HSE06 predicts that KSn₂I₄Br (I4/mcm, #140) has a calculated minimum direct band gap of 2.43 eV.
HSE06 gives Cs₂SnP₂O₇ (P4bm, #100) a calculated minimum direct band gap of 4.81 eV.
r2SCAN+U predicts that Ni2FeSbO6 (R-3) has a calculated minimum direct band gap of 2.38 eV.
HSE06 predicts that Sr₃InRhO₆ (R-3c, #167) has a calculated minimum direct band gap of 3.49 eV.
HSE06 gives K2PtP2 (Cmcm) a calculated minimum direct band gap of 2.34 eV.
HSE06 predicts that Li2Si2O5 (Ccc2) has a calculated minimum direct band gap of 7.28 eV.
r2SCAN gives Na₃Sc(BO₃)₂ (Pnnm, #58) a calculated minimum direct band gap of 3.59 eV.
HSE06 predicts that LaCuZnAsP (P3m1) has a calculated minimum direct band gap of 1.27 eV.
HSE06 predicts that Cs₂CeBr₆ (P-31m, #162) has a calculated minimum direct band gap of 2.66 eV.
HSE06 gives InO (indium monoxide) (I4/mmm, #139) a calculated minimum direct band gap of 1.63 eV and a calculated density of 5.98 g/cm3.
HSE06 gives SnBrF3 (I4mm) a calculated minimum direct band gap of 3.11 eV.
HSE06 predicts that Na₂LuInO₄ (R-3m, #166) has a calculated minimum direct band gap of 3.78 eV.
r2SCAN gives Cd₂Al₃O₆ (I-43m, #217) a calculated minimum direct band gap of 3.46 eV.
HSE06 predicts that Na₂Al₂Sb₂O₇ (P-3m1, #164) has a calculated minimum direct band gap of 4.63 eV.
HSE06 gives TlP₂N₃F₂ (P321, #150) a calculated minimum direct band gap of 5.72 eV.
HSE06 predicts that ReNCl4 (I4) has a calculated minimum direct band gap of 2.04 eV.
HSE06 gives Mg2NbN3 (C2/m) a calculated minimum direct band gap of 2.17 eV.
r2SCAN+U gives CuCrO₂ (cuprous chromite) (P6₃/mmc, #194) a calculated minimum direct band gap of 2.26 eV. In experiments on CuCrO2 (R-3m), the smallest direct gap is 3.24 eV (powder, 295 K, diffuse reflectance).
HSE06 predicts that ilmenite-type magnesium metastannate (R-3, #148) has a calculated minimum direct band gap of 4.73 eV.
HSE06 predicts that KBi₂VO₆ (R3, #146) has a calculated minimum direct band gap of 2.88 eV.
HSE06 predicts that AgCdBr₃ (R3c, #161) has a calculated minimum direct band gap of 2.20 eV, a calculated density of 5.42 g/cm3 and an energy relative to competing phases of 49 meV/atom.
HSE06 gives α-bismuth triborate (C2, #5) a calculated minimum direct band gap of 5.85 eV and a calculated band gap including spin-orbit coupling of 4.86 eV. Experiment gives BiB3O6 (C2) a band gap of 4.55 eV (single crystal).
r2SCAN gives Li3AlF6 (C2/m) a calculated minimum direct band gap of 9.24 eV.
r2SCAN gives normal spinel magnesium orthotitanate a calculated minimum direct band gap of 5.00 eV.
HSE06 predicts that Ag₂S (silver sulfide) (Cmcm, #63) has a calculated minimum direct band gap of 2.11 eV. In the lab, Ag2S (monoclinic, P21/c) shows a band gap of 1.0 eV.
HSE06 gives Lu₂(NO₂)Cl₅ (P1, #1) a calculated minimum direct band gap of 4.66 eV.
HSE06 predicts that Li₃BaCd₂P₃ (R3m, #160) has a calculated minimum direct band gap of 1.45 eV.
HSE06 predicts that Na₂ThP₂ (P-3m1, #164) has a calculated minimum direct band gap of 2.25 eV.
HSE06 gives trirutile zinc antimonate a calculated minimum direct band gap of 2.85 eV, a calculated density of 6.62 g/cm3 and an energy relative to competing phases of -117 meV/atom. In the lab, it shows a band gap of 3.31 eV (single crystal, 295 K, UV-vis absorption edge) and a density of 6.64 g/cm³ (ordonezite).
HSE06 predicts that BaCaOsH6 (F-43m) has a calculated minimum direct band gap of 3.63 eV.
HSE06 gives Cs₂NaGaF₆ (Fm-3m, #225) a calculated minimum direct band gap of 8.56 eV.
HSE06 predicts that Cs₂Ga₂As₂O₇ (Imm2, #44) has a calculated minimum direct band gap of 5.02 eV.